At the MACE-MPA-0 (machine-learned potential) level, Al3InPAs2Sb (Pmm2, orthorhombic) shows a modulus of rigidity (Hill average) of 29.38 GPa, a modulus of elasticity (Hill average) of 76.92 GPa, a highest Γ-point phonon frequency of the simulation cell of 403.2 1/cm, a mixing energy relative to In4PAs2Sb and Al4PAs2Sb in the Pmm2 structure of 11.13 meV atom⁻¹, a Hill-averaged Poisson ratio of 0.309 and a HV (empirical estimate) of 4.436 GPa.

At the SevenNet-0 (machine-learned potential) level, Sc4AlN5 (I4/mmm, tetragonal) shows a modulus of rigidity (Hill average) of 115.8 GPa, a modulus of elasticity (Hill average) of 291.2 GPa, a C11 of 371.9 GPa, a C12 of 118.2 GPa, a C13 of 126.1 GPa and a C33 of 317.5 GPa.

At the MACE-MPA-0 (machine-learned potential) level, PdNiGe2 (P21/m, monoclinic) shows a modulus of rigidity (Hill average) of 42.31 GPa and a modulus of elasticity (Hill average) of 113.0 GPa.

At the PET-MAD-S 1.6 (machine-learned potential) level, TaNbGeSe (P1, triclinic) shows a modulus of rigidity (Hill average) of 95.50 GPa, a modulus of elasticity (Hill average) of 239.0 GPa, a highest Γ-point phonon frequency of the simulation cell of 298.9 1/cm and a mixing energy relative to Nb2GeSe and Ta2GeSe in the Imm2 structure of -2.723 meV atom⁻¹.

According to GFN1-xTB (tight binding), HfPbSi4N8 (R3m, rhombohedral) has a modulus of rigidity (Hill average) of 89.90 GPa, a modulus of elasticity (Hill average) of 228.4 GPa, a C11 of 294.6 GPa, a C12 of 108.2 GPa, a C13 of 103.4 GPa and a C33 of 275.5 GPa.

According to PBEsol, SrZrO2 (R3m, rhombohedral) has a modulus of rigidity (Hill average) of 34.88 GPa, a modulus of elasticity (Hill average) of 90.63 GPa, a C11 of 174.2 GPa, a C12 of 94.43 GPa and a C13 of 24.31 GPa.

According to PET-OMAD-S (machine-learned potential), HfTi3N2 (Amm2, orthorhombic) has a modulus of rigidity (Hill average) of 122.6 GPa and a modulus of elasticity (Hill average) of 303.7 GPa.

Experimentally, NbTiCN (alloy, Fm-3m) has a Young's modulus of 460 GPa (sound velocity) and a Poisson's ratio of 0.22 (sound velocity). According to MACE-MPA-0 (machine-learned potential), NbTiCN (I-4m2, tetragonal) has a modulus of rigidity (Hill average) of 177.7 GPa, a modulus of elasticity (Hill average) of 444.0 GPa, a highest Γ-point phonon frequency of the simulation cell of 665.9 1/cm, a mixing energy relative to NbTiN2 and NbTiC2 in the P4/mmm structure of -54.46 meV atom⁻¹, a Hill-averaged Poisson ratio of 0.249 and an isotropic aggregate VP of 8.955 km/s.